cubic YB<sub>6</sub> (yttrium boride) (Pm-3m)
functional: PBEsol
N(E) within ~0.2 eV of E<sub>F</sub>: 0.123 states/eV per atom

tetragonal intermetallic ZrAg<sub>2</sub>In (P4mm), (110) surface, film thickness 9.0 Å
functional: LDA
N(E) within ~0.2 eV of E<sub>F</sub>: 0.806 states/eV per atom

intermetallic TiBi<sub>2</sub>, (101) slab, approximately 9 Å thick, with Sb on the outermost Bi sites
functional: r2SCAN
N(E) within ~0.2 eV of E<sub>F</sub>: 0.676 states/eV per atom

Sr2Au2Al (Fdd2), (100) surface, 10.8 Å film
functional: r2SCAN+D4+SOC
N(E) within ~0.2 eV of E<sub>F</sub>: 0.440 states/eV per atom

rhombohedral intermetallic BaCa<sub>2</sub>Mg<sub>2</sub>In<sub>2</sub> (R-3m), (11-20) surface, film thickness 7.6 Å
functional: AM05
N(E) within ~0.2 eV of E<sub>F</sub>: 0.947 states/eV per atom

rhombohedral intermetallic BaIrGa<sub>2</sub> (R-3m), (11-20) surface, film thickness 12.8 Å
functional: PBEsol
N(E) within ~0.2 eV of E<sub>F</sub>: 0.675 states/eV per atom

tetragonal Au<sub>3</sub>SnSb<sub>2</sub> (gold tin antimonide) (I4/mmm)
functional: vdW-DF2
N(E) within ~0.2 eV of E<sub>F</sub>: 0.408 states/eV per atom

tetragonal La<sub>2</sub>Y<sub>4</sub>Sn<sub>3</sub>O<sub>2</sub> (lanthanum yttrium tin oxide) (I4/mmm), (101) surface, film thickness 13.7 Å
functional: vdW-DF2
N(E) within ~0.2 eV of E<sub>F</sub>: 0.695 states/eV per atom

MnFe2CoNi2 (P4/mmm)
functional: r2SCAN
N(E) within ~0.2 eV of E<sub>F</sub>: 0.603 states/eV per atom
spin polarization around the Fermi energy: -45.39 %
max. atomic spin moment m<sub>s</sub>: 3.386 μB

tetragonal intermetallic Ti<sub>2</sub>CrRh (P4/mmm), (110) surface, film thickness 8.5 Å
functional: r2SCAN+rVV10
N(E) within ~0.2 eV of E<sub>F</sub>: 0.802 states/eV per atom
spin polarization around the Fermi energy: -54.91 %
max. atomic spin moment m<sub>s</sub>: 3.190 μB

tetragonal CeAgAs<sub>2</sub> (cerium silver arsenide) (P4/nmm)
functional: PBEsol+SOC
N(E) within ~0.2 eV of E<sub>F</sub>: 1.942 states/eV per atom
max. atomic spin moment m<sub>s</sub>: 0.241 μB
largest magnitude of the atomic orbital moment μ<sub>L</sub>: 0.267 μB
experiment: CeAgAs2 (orthorhombic HfCuSi2 derivative, Pbcm): ordered moment = 1 μB (powder, for Ce, neutron diffraction)

tetragonal SrYSb (strontium yttrium antimonide) (I4/mmm)
functional: PBEsol
N(E) within ~0.2 eV of E<sub>F</sub>: 1.244 states/eV per atom

tetragonal intermetallic ScPd<sub>2</sub>In<sub>7</sub> (I4/mmm), (100) surface, film thickness 9.0 Å
functional: r2SCAN
remark: doubtful
N(E) within ~0.2 eV of E<sub>F</sub>: 0.574 states/eV per atom

monoclinic intermetallic TaW<sub>2</sub>Mo<sub>8</sub> (C2/m), (001) surface, film thickness 17.8 Å
functional: optPBE-vdW
N(E) within ~0.2 eV of E<sub>F</sub>: 0.667 states/eV per atom

Mn2FeGa (F-43m), (110) surface, 8.0 Å film
functional: BEEF-vdW
remark: doubtful
N(E) within ~0.2 eV of E<sub>F</sub>: 1.089 states/eV per atom
spin polarization around the Fermi energy: 14.21 %
max. atomic spin moment m<sub>s</sub>: 2.968 μB

heazlewoodite (Ni<sub>3</sub>S<sub>2</sub>), (0001) surface, film thickness 4.7 Å
functional: LDA
N(E) within ~0.2 eV of E<sub>F</sub>: 1.237 states/eV per atom